When La2Ag17 (R-3m) is calculated with DFT-PBEsol, the formation energy is -0.1 eV per atom.

We ran PBE+D3(BJ) on monoclinic PtHfS4 (P2/m, no. 10) and found that its electron effective mass is 0.44 electron masses.

When rhombohedral AlYO3 (R-3c, no. 167) (+1.12% shear deformation between [0001] and [1-100]) is calculated with DFT-PBEsol, the calculated smallest direct gap is 4.991 eV.

We ran DFT-PBEsol on 4H-CdTe (P6_3mc, no. 186) and found that its volume is 34 Å³ per atom. Measurements on CdTe (F-43m) find a volume of 34.01 Å³/atom (diffraction).